DFT results

Compound	Space group	System	Method	Calculated band gap [eV]	experiment
PtSnSeS2	C2/m, No. 12	-0.75% biaxial strain in the (010) plane	optB88-vdW	0.82	-
TaCrC	P3m1, No. 156	+1.5% biaxial strain in the (11-20) plane	HSE	0.00	-
SrTiF5	C2/c	at 6 GPa	HSE	3.32	-
Ba2LaNbO6	C2/m, No. 12	+2% uniaxial strain along [010], other dimensions held	HSE	4.53	-
K2RbSc3Te6	Cm, No. 8	-	HSE	1.68	-
HgCd2Zn3Te6	P3m1, No. 156	-	HISS+SOC	1.24	-
TiGe	P63/mmc, No. 194	-	PBEsol+DMFT	0.00	-
IrWO4	I41md, No. 109	-	GGA-PBEsol	0.00	-
CuAu-ordered InGaSb2	P-4m2	-	HSE	0.32	Ga0.5In0.5Sb (alloy, F-43m): band gap = 0.34 eV
beta-SrCN2	R-3m	-	HSE	4.39	-
BaPd2Ag4	I4/mmm, No. 139	-	WC	0.00	-
Cu3Au-type Mn3Pt	-	+1.2% uniaxial strain along [110]	r²SCAN+SOC	0.00	unstrained Mn3Pt (cubic L1_2, Pm-3m): band gap = 0 eV (metallic, no gap)